DFT results

Q: What does WC give for Ni$_2$CuAl [Pmmm] (remark: doubtful: it includes the strain energy of another functional's geometry)?
A: The formation enthalpy is -0.36 eV atom⁻¹.
In the lab, Ni2CuAl (alloy, Pm-3m) shows a formation enthalpy of -0.4032 eV/atom (high-temperature direct reaction calorimetry).

Task: estimate the PET-OMAD-S (machine-learned potential) result for ZrMoN [P4/nmm].
Answer: G$_{Hill}$ 133.3 GPa, Young's modulus (Voigt–Reuss–Hill average) 338.7 GPa, elastic stiffness coefficient c$_{11}$ 398.6 GPa, elastic stiffness coefficient c$_{12}$ 178.2 GPa, elastic stiffness coefficient c$_{13}$ 156.3 GPa and elastic stiffness coefficient c$_{33}$ 432.0 GPa

Task: estimate the DFT-r2SCAN result for a (10$\bar{1}$0)-oriented film of CsBr (about 13 Å thick, with Tl for the outermost Cs).
Answer: electron affinity (EA) 2.07 eV

Task: estimate the DFT-PBEsol result for a substitutional Ag impurity at the Pd site (Ag$_\text{Pd}$) in Sc$_5$Pd$_4$Si$_6$ [Immm] (25% Ag) (remark: doubtful: the average over energy may be far from the value at the Fermi level itself, and can even change the other way).
Answer: D(E) averaged from about 0.4 eV below to about 0.4 eV above E$_F$ 0.357 states/eV per atom

Q: What does DFT (LDA) give for a neutral P vacancy (V$_\text{P}$) in RbKAgP [P2$_1$/m] (32-atom cell)?
A: The computed maximum gap around the Fermi energy is 0.950 eV and the computed occupied-unoccupied gap is 0.000 eV.

Q: What does DFT-r2SCAN give for a substitutional S impurity at the O site (S$_\text{O}$) in LaCuO$_3$ [R$\bar{3}$c] (1 in 24)?
A: The D(E) averaged from about 0.4 eV below to about 0.4 eV above E$_F$ is 0.249 states/eV per atom.

Q: What does DFT-HSE06 give for a neutral S-on-Hg antisite (S$_\text{Hg}$) in Cd$_2$HgS$_3$ [P6$_3$mc] (36-atom cell)?
A: The computed maximum gap around the Fermi energy is 1.409 eV and the computed occupied-unoccupied gap is 1.409 eV.

Q: What does DFT-r2SCAN give for an AgInBi(100) slab [Immm] (8.3 Å film) (remark: doubtful)?
A: The D(E) averaged from about 0.2 eV below to about 0.2 eV above E$_F$ is 0.398 states/eV per atom.

Q: What does DFT-HSE06 give for a PbB$_2$Se$_4$(100) slab [I422] (3.7 Å film)?
A: The avg. NN distance r$_{NN}$ is 2.221 angstrom, the z$_{max}$ − z$_{min}$ of the slab's atomic positions is 2.151 angstrom and the shortest interatomic distance is 2.059 angstrom.

Q: What does DFT-PBEsol give for a substitutional Bi impurity at the Sn site (Bi$_\text{Sn}$) in SnGe$_{11}$ [Cm] (1 in 4)?
A: The D(E) averaged from about 0.4 eV below to about 0.4 eV above E$_F$ is 0.145 states/eV per atom.

Task: estimate the DFT-HSE06 result for orthorhombic FeSi$_2$.
Answer: computed maximum gap around the Fermi energy 1.591 eV and computed occupied-unoccupied gap 1.591 eV
In experiments on FeSi2 (Cmce), the band gap is 0.85 eV (orthorhombic β, 298 K, direct).

Task: estimate the DFT-r2SCAN result for a SrRhCoSi$_2$(100) slab [I$\bar{4}$m2] (8.0 Å film).
Answer: surface formation energy 1.52 J/m²

Task: estimate the DFT-PBEsol result for V substituting for In in Ni3In [P63/mmc] (25% V).
Answer: cell spin magnetic moment 0.000 μ_B and highest spin moment of any atom 0.000 μ_B

Task: estimate the DFT-r2SCAN result for a Pt$_2$Ag$_5$(100) slab [C2/m] (8.9 Å film).
Answer: avg. NN distance r$_{NN}$ 2.749 angstrom, z$_{max}$ − z$_{min}$ of the slab's atomic positions 7.920 angstrom and shortest interatomic distance 2.686 angstrom

Task: estimate the PBEsol+U result for a (001)-oriented film of Ni$_4$ZnO$_5$ (about 7 Å thick ({110} on the underlying cubic axes), with Fe for the outermost Ni).
Answer: electron affinity (EA) 3.93 eV

Task: estimate the DFT (LDA) result for a substitutional Ta impurity at the Y site (Ta$_\text{Y}$) (site 2 of 3) in B-type Y$_2$O$_3$ (1 in 18) (remark: doubtful: the moment doesn't fit the electron count, so bands are partly filled on this k-mesh).
Answer: cell spin magnetic moment 1.873 μ_B and highest spin moment of any atom 0.785 μ_B